DFT results

tetragonal AlAsS<sub>2</sub>Se<sub>2</sub> in P-4, under uniaxial strain of +1% in the [110] direction by SCAN → calculated E<sub>g</sub> (direct) 1.410 eV
SnGeSiO6 in P2 by HSE06@PBE → calculated E<sub>g</sub> (direct) 4.944 eV
monoclinic Rb<sub>12</sub>IClBr<sub>10</sub> in C2/m, pressure: 4.5 GPa by TPSS → calculated E<sub>g</sub> (direct) 4.654 eV
MoSSe, sheet by DFT-PBEsol → calculated E<sub>g</sub> (direct) 1.706 eV
tetragonal NaSb<sub>2</sub>NbO<sub>6</sub> in P4mm, pressure: 4 GPa by GW (G0W0@PBE) → calculated E<sub>g</sub> (direct) 1.862 eV
BiAlO3 in P4mm by GW (G0W0@PBE) → calculated E<sub>g</sub> (direct) 3.368 eV
t-HfO<sub>2</sub> by DFT-HSE06 → calculated E<sub>g</sub> (direct) 6.308 eV; vs measured: HfO2 (monoclinic, P21/c): smallest direct gap = 5.61 eV (powder, 300 K, diffuse reflectance)
AlB3N4 in R3m, at 0.5 GPa by DFT (LDA) → calculated E<sub>g</sub> (direct) 0.430 eV
2H-WSe<sub>2</sub> in P6<sub>3</sub>/mmc by GW (G0W0@PBE) (remark: doubtful) → calculated E<sub>g</sub> (direct) 2.058 eV; vs measured: smallest direct gap = 1.62 eV (300 K, piezoreflectance)
calcite CaCO<sub>3</sub> in R-3c, pressure: 2 GPa by PBE0@PBE → calculated E<sub>g</sub> (direct) 8.171 eV
tetragonal ZrO<sub>2</sub>, pressure: 5 GPa by HSE06@PBE → calculated E<sub>g</sub> (direct) 6.265 eV; vs measured: ZrO2 (tetragonal, P42/nmc): smallest direct gap = 5.87 eV (film, nanostructure, 5 nm layers in Al2O3 nanolaminate, Al2O3 absorption subtracted, optical transmission and reflection)
rhombohedral Cd<sub>3</sub>BeS<sub>3</sub>Se in R3m, under +1.5% shear between [1-100] and [11-20] by HSE06@PBE → calculated E<sub>g</sub> (direct) 2.381 eV